When Cd3BeSe4 in #121 is calculated with r2SCAN+rVV10, the binding energy of a hydrogen-like donor is 21.0 meV, the orbital radius of a hydrogen-like donor is 35.4 Å and the static permittivity that screens a point charge is 9.7.

We ran DFT-r2SCAN on Ca2SiSe4 in #62 and found that its shear modulus is 17 GPa and its Young's modulus is 44 GPa.

When CeBi2O4Se in P4/mmm is calculated with r2SCAN+rVV10, the magnetic moment is 0.0 μB per atom.

When kalininite (zinc thiochromite) is calculated with DFT-r2SCAN, the shear modulus is 47 GPa and the Young's modulus is 121 GPa.

We ran DFT-r2SCAN on BaPtSn in Pnma and found that its shear modulus is 25 GPa and its Young's modulus is 68 GPa.

We ran DFT-r2SCAN on Lu2Ni3Si(10-12) in #194 (spin-paired calculation) and found that its surface energy is 1.7 J/m².

We ran r2SCAN+rVV10 on BaLu2Te4 in Pnma and found that its volume is 34 Å³ per atom. Experiment gives BaLu2Te4 (Pnma) a volume of 33.78 Å³/atom (293 K, diffraction).

We ran r2SCAN+rVV10 on Mg2ZnSe2S in Cmc21 and found that its volume is 24 Å³ per atom.

When chalcopyrite BeGeP2 is calculated with DFT-r2SCAN, the electronic permittivity by r2SCAN is 9.56.

When monoclinic GaAlO3 is calculated with DFT-r2SCAN, the density is 4.89 g/cm³, the energy above competing phases is 2 meV/atom and the cohesive energy is 5.69 eV/atom.

When MgTaPt6 in #225 is calculated with DFT-r2SCAN, the mean surface energy of the equilibrium shape is 2.07 J/m², the flatness of the equilibrium shape is 1, the elongation of the equilibrium shape is 1, the sphericity of the equilibrium shape is 0.93 and the formation energy of a 5 nm particle is -0.497 eV per atom.

We ran r2SCAN+rVV10 on Ba4HfTi3O12 in I4mm and found that its formation energy is -3.5 eV per atom.

We ran r2SCAN, harmonic on ScNb3O9 in #15 and found that its lowest optical phonon at Γ (negative if imaginary) by r2SCAN is 41 cm⁻¹, its highest phonon at Γ without the LO shift by r2SCAN is 980 cm⁻¹, its lowest phonon among the waves that double the cell (negative if imaginary) by r2SCAN is 24 cm⁻¹, its most imaginary phonon (negative, or 0 if there is none) by r2SCAN is 0 cm⁻¹, its top of the phonon spectrum by r2SCAN is 981 cm⁻¹ and its mean phonon frequency by r2SCAN is 371 cm⁻¹.

When MgZn3O4 in #31 is calculated with DFT-HSE06, the theoretical band gap is 3.2 eV. Experimentally, MgZn3O4 (alloy, P63mc) has a band gap of 3.83 eV (film, optical absorption).

We ran DFT-PBEsol on antiperovskite Sc3AlC in #221 and found that its magnetic moment is 0.0 μB per atom.

We ran DFT-r2SCAN on LiIr2O6 in P321 and found that its density is 9.30 g/cm³, its energy above competing phases is 36 meV/atom, its cohesive energy is 4.66 eV/atom and its states at Fermi level is 0.59 per eV per atom.

When Gd2Al3(0 0 1) in #43 is calculated with DFT-r2SCAN, the surface energy is 1.3 J/m².

When Mg3Bi4Sb2 in #2 is calculated with r2SCAN+rVV10, the magnetic moment is 0.0 μB per atom.

When Zn8Ti7RuN16 in #1 is calculated with r2SCANh, the theoretical band gap is 1.4 eV.

When V3SiC2 in #194 (pH: 7) is calculated with a Pourbaix diagram (r2SCAN, with tabulated energies of ions and oxides), the driving force to decompose in water at pH 7 and 0 V is 1.40 eV per atom, the share of its atoms other than O and H that dissolve or leave as gas at pH 7 and 0 V is 50 % and the volume of the solids with oxygen that it turns into at pH 7 and 0 V, over its own is 1.2.

When Fe substituting for Zn in Zn5Al2S8 in #119 is calculated with the study of a defect in DD-RSH-CAM (with r2SCAN's lattice and size correction), the defect's donor level by DD-RSH-CAM, below the conduction-band bottom is 3.28 eV and the defect's deepest level by DD-RSH-CAM, from the nearer band edge is 0.96 eV.

When a neutral vacancy on the C sublattice in rocksalt tantalum carbide in #225 (μ_C at the C-rich limit) is calculated with DFT-r2SCAN, the formation energy is 0.7 eV.

We ran DFT-HSE06 on SrZn2As2 in Pnma and found that its theoretical band gap is 1.1 eV.

We ran DFT-r2SCAN on Hf3GeC2 in #194 and found that its density is 11.87 g/cm³, its energy above competing phases is -8 meV/atom, its cohesive energy is 7.35 eV/atom and its states at Fermi level is 0.25 per eV per atom.